{"compound": "2H-SiC", "space_group": "P63mc", "system": "-1.5% biaxial strain in the (0001) plane", "method": "LDA", "remark": "without LO-TO splitting", "maximum zone-center phonon frequency (no LO-TO splitting) [cm⁻¹]": 866, "observed": "unstrained SiC (3C (zinc blende), F-43m): highest zone-centre phonon 797.5 cm⁻¹ (292 K, FTIR reflectance)"}
{"compound": "SnTiCa₂O₆", "space_group": "Pmm2", "method": "HSE06", "calculated band-gap energy [eV]": 4.17}